Computed values

In the lab, AlN (F-43m) shows a highest zone-centre phonon of 646 cm⁻¹ (film, infrared spectroscopic ellipsometry). BEEF-vdW gives zinc-blende AlN (+2.4% shear, axes [001] and [110]) (remark: without LO-TO splitting) a highest optical phonon frequency at Γ of 649 cm-1.
HSE06 hybrid DFT predicts that Mn1 O3 Si1 [R-3] (-0.8% equibiaxial strain in (0001)) has a calculated minimum direct band gap of 5.507 eV, a max. atomic spin moment m_s of 4.308 μ_B, a strain energy of 1.912 meV per atom and an average in-plane stress (σ_xx + σ_yy)/2 (tensile > 0) of -4.080 GPa.